Calculated properties

| Formula | Space group | System | Theory | Result | lab value |
|---|---|---|---|---|---|
| Mo₄SSeTe₆ | Pm, #6 | -0.5% uniaxial strain along [010] | r2SCAN+D3(BJ) | cell length a 5.994 Å; unit cell dimension b 3.439 Å; c-axis lattice parameter 13.75 Å; density 7.383 g/cm3; nearest-neighbor distance averaged over all atoms 2.626 Å; shortest Mo–neighbor distance in the first coordination shell 2.433 Å | - |
| CoCuAl | Pm, #6 | - | DFT-PBE | cell length a 4.758 Å; unit cell dimension b 4.904 Å; c-axis lattice parameter 6.426 Å; density 6.689 g/cm3; nearest-neighbor distance averaged over all atoms 2.400 Å; lattice parameter β (conventional cell) 98.19 deg | - |
| beta-Si₃N₄ | - | +1.5% uniaxial strain along [0001] | DFT-PBEsol | cell length a 7.605 Å; c-axis lattice parameter 2.955 Å; density 3.148 g/cm3; nearest-neighbor distance averaged over all atoms 1.737 Å; shortest Si–neighbor distance in the first coordination shell 1.734 Å; maximum first-shell Si–neighbour separation r_max 1.751 Å | unstrained Si3N4 (β, P63/m): a = 7.59, c = 2.92 Å (powder, X-ray and electron diffraction), density 3200 kg/m³ |
| Mo₄S₃Se₄Te | Cm, #8 | -1.6% uniaxial strain along [010] | r2SCAN+D3(BJ) | cell length a 26.61 Å; unit cell dimension b 3.226 Å; c-axis lattice parameter 5.693 Å; density 6.423 g/cm3; nearest-neighbor distance averaged over all atoms 2.465 Å; shortest Se–neighbor distance in the first coordination shell 2.512 Å | - |
| CoNi₄Si₁₀ | I4/m, #87 | -2% biaxial strain in the (001) plane | DFT-r2SCAN | cell length a 8.284 Å; c-axis lattice parameter 5.490 Å; density 5.064 g/cm3; nearest-neighbor distance averaged over all atoms 2.294 Å; shortest Co–neighbor distance in the first coordination shell 2.291 Å; maximum first-shell Co–neighbour separation r_max 2.291 Å | - |
| HfMo₂N₃ | C2/m, #12 | C2/m order with 33% unlike pairs | DFT-PBEsol | cell length a 12.49 Å; unit cell dimension b 2.919 Å; c-axis lattice parameter 7.563 Å; density 10.99 g/cm3; nearest-neighbor distance averaged over all atoms 2.173 Å; lattice parameter β (conventional cell) 115.3 deg | - |
| CrNb2O7 | Cm | - | PBE+U | cell length a 20.46 Å; unit cell dimension b 3.888 Å; c-axis lattice parameter 12.02 Å; lattice parameter β (conventional cell) 120.7 deg | - |
| Mg₅Zn₂O₇ | C2/m, #12 | - | DFT-PBEsol | cell length a 9.461 Å; unit cell dimension b 4.226 Å; c-axis lattice parameter 6.687 Å; density 4.570 g/cm3; nearest-neighbor distance averaged over all atoms 2.099 Å; lattice parameter β (conventional cell) 98.04 deg | - |
| Li₂PbMgP₂O₈ | P3̄, #147 | - | DFT-PBE | cell length a 5.058 Å; c-axis lattice parameter 7.064 Å; density 4.619 g/cm3; nearest-neighbor distance averaged over all atoms 1.745 Å; shortest Mg–neighbor distance in the first coordination shell 2.121 Å; maximum first-shell Mg–neighbour separation r_max 2.121 Å | - |
| 1H-CaAlSi | - | - | DFT-PBE | cell length a 4.205 Å; c-axis lattice parameter 4.371 Å; density 2.360 g/cm3; nearest-neighbor distance averaged over all atoms 2.708 Å; shortest Ca–neighbor distance in the first coordination shell 3.267 Å; maximum first-shell Ca–neighbour separation r_max 3.267 Å | a = 4.196, c = 4.414 Å (hexagonal 1H, flat AlSi planes, single crystal, synchrotron x-ray and neutron diffraction) |
| SnCuO2 | P4mm | - | rVV10 | cell length a 3.896 Å; density 5.636 g/cm3; nearest-neighbor distance averaged over all atoms 2.056 Å | - |
| HfWCSi | R3m, #160 | +2% uniaxial strain along [1-100] | DFT-PBEsol | cell length a 3.237 Å; c-axis lattice parameter 18.85 Å; density 11.86 g/cm3; nearest-neighbor distance averaged over all atoms 2.276 Å; shortest Si–neighbor distance in the first coordination shell 2.601 Å; maximum first-shell Si–neighbour separation r_max 2.838 Å | - |